First-principles data

DFT-PBEsol run on SrCaPI (Pmm2), at 1.5 GPa finished: a-axis length = 4.574 Å, unit-cell edge length b = 4.651 Å, unit-cell parameter c = 7.328 Å, ρ_calc = 3.042 g/cm³, ⟨d_NN⟩ = 2.809 Å, min. I–1NN distance = 3.132 Å
DFT-PBEsol run on PbZrO3 (lead zirconate) (Amm2), +3% biaxial strain in the (100) plane finished: a-axis length = 4.027 Å, unit-cell edge length b = 6.037 Å, unit-cell parameter c = 6.177 Å, ρ_calc = 7.661 g/cm³, ⟨d_NN⟩ = 2.087 Å, min. Pb–1NN distance = 2.323 Å [measured: PbZrO3 (Amm2): a = 4.134, b = 5.89, c = 5.897 Å (diffraction, on the paper's own axes); unstrained PbZrO3 (Pbam): density 8.3 g/cm³]
DFT-PBEsol run on Ga3AlN3P (Cm), -2% uniaxial strain along [001] finished: a-axis length = 12.28 Å, unit-cell edge length b = 3.354 Å, unit-cell parameter c = 5.633 Å, ρ_calc = 4.934 g/cm³, ⟨d_NN⟩ = 1.989 Å, min. Al–1NN distance = 1.933 Å
DFT (r2SCAN) run on Ru5NiGe3Si3 (Imm2), +0.8% uniaxial strain along [010] finished: a-axis length = 4.170 Å, unit-cell edge length b = 12.67 Å, unit-cell parameter c = 5.873 Å, ρ_calc = 9.273 g/cm³, ⟨d_NN⟩ = 2.538 Å, min. Si–1NN distance = 2.540 Å
DFT-PBEsol run on PtSi (platinum silicide) (Pnma), at 12 GPa finished: a-axis length = 5.486 Å, unit-cell edge length b = 3.538 Å, unit-cell parameter c = 5.822 Å, ρ_calc = 13.12 g/cm³, ⟨d_NN⟩ = 2.405 Å, d_min(Pt–any atom) = 2.405 Å [measured: PtSi (Pnma) at ambient pressure: density 12.4 g/cm³ (300 K); PtSi (oP8, Pnma): a = 5.93 Å (on the paper's own axes)]
DFT-PBE run on BaPbSn2O6 (Pmm2) finished: a-axis length = 4.176 Å, unit-cell edge length b = 8.329 Å, unit-cell parameter c = 4.175 Å, ρ_calc = 7.752 g/cm³, ⟨d_NN⟩ = 2.207 Å, min. Sn–1NN distance = 2.056 Å
PBE+U run on MgMnGeO5 (C2/c) finished: a-axis length = 6.368 Å, unit-cell edge length b = 8.597 Å, unit-cell parameter c = 7.051 Å, cell angle beta (conventional cell) = 114.5 deg
DFT (r2SCAN) run on YSc3AlN5 (Imm2), +1.2% biaxial strain in the (010) plane finished: a-axis length = 3.201 Å, unit-cell edge length b = 4.556 Å, unit-cell parameter c = 16.08 Å, ρ_calc = 4.542 g/cm³, ⟨d_NN⟩ = 2.211 Å, min. Y–1NN distance = 2.279 Å